Computed values

When AlBiFe2O6 (No. 146) is calculated with GGA-PBE, the calculated lowest direct band-gap energy E_dir is 0.702 eV.
We ran GGA-PBEsol on AlBNP (P3m1) and found that its formation energy from the elements is -0.82 eV atom⁻¹.
When N3Ta2Zr (No. 12) is calculated with GGA-PBE, the DOS near EF (about ±0.4 eV) is 0.390 states/eV per atom.
We ran PET-OMat-S (machine-learned potential) on In2Al2NAs3 (Pm) and found that its average volume per atom is 21.9 A^3/atom.
When hexagonal Na3Sb (P63/mmc) (+2% uniaxial strain along [1-100]) is calculated with HSE06@PBE, the calculated lowest direct band-gap energy E_dir is 0.990 eV. In the lab, unstrained Na3Sb (α, P63/mmc) shows a band gap of 1.1 eV.
When a sheet of CdI2 (+3% biaxial strain in its plane) is calculated with SevenNet-0 (machine-learned potential), the E(ε) − E(0) is 8.251 meV/atom and the average in-plane stress (tensile positive) is 0.757 N/m.
When ordered Ti0.5Zr0.5O2 (No. 166) (at 6 GPa) is calculated with LAK, the harmonic mean of the directional hole effective masses is 0.655 mₑ.
When AlB2-type yttrium diboride (No. 191) (+2% biaxial strain in the (0001) plane, other dimensions held) is calculated with r²SCAN, the DOS near EF (about ±0.2 eV) is 0.279 states/eV per atom, the Fermi-surface average of vF is 6.491 10⁵ m/s, the E(ε) − E(0) is 12.18 meV/atom and the half-trace of the in-plane stress tensor (compression negative) is 7.875 GPa.
When polar orthorhombic zirconia (+0.8% uniaxial strain along [001]) is calculated with r²SCAN+rVV10, the average volume per atom is 11.4 A^3/atom. In experiments on unstrained ZrO2 (Pca21), the volume is 11.28 Å³/atom (diffraction).
We ran GGA-PBEsol on AlLuO6Sc2 (No. 187) (at 1.5 GPa) and found that its electron effective mass m* is 0.59 mₑ.
When monoclinic tungsten diphosphide is calculated with GGA-PBE, the DOS near EF (about ±0.2 eV) is 0.275 states/eV per atom.
When N2Sr2Zn (No. 139) (+2% biaxial strain in the (100) plane, other dimensions held) is calculated with GLLB-SC, the electron effective mass m* is 0.40 mₑ.
When Zn3SSeTe (P3m1) (-0.5% biaxial strain in the (0001) plane) is calculated with MACE-MPA-0 (machine-learned potential), the average volume per atom is 24.3 A^3/atom.
When WN (tungsten mononitride) (No. 186) (+4.5% biaxial strain in the (0001) plane) is calculated with optB88-vdW, the DOS near EF (about ±0.2 eV) is 0.766 states/eV per atom and the Fermi-surface average of vF is 3.437 10⁵ m/s.
We ran rVV10 on PtMo3Te8 (Pmm2) (-0.75% biaxial strain in the (010) plane) and found that its longest Mo bond length in the first coordination shell is 3.083 Å and its lattice strain perpendicular to the (010) planes is 0.650 %.
We ran GGA-PBEsol on Cu2ZnGeTe4 (I-42m) (+1% biaxial strain in the (001) plane, other dimensions held) and found that its E(ε) − E(0) is 1.860 meV/atom and its half-trace of the in-plane stress tensor (compression negative) is 1.174 GPa.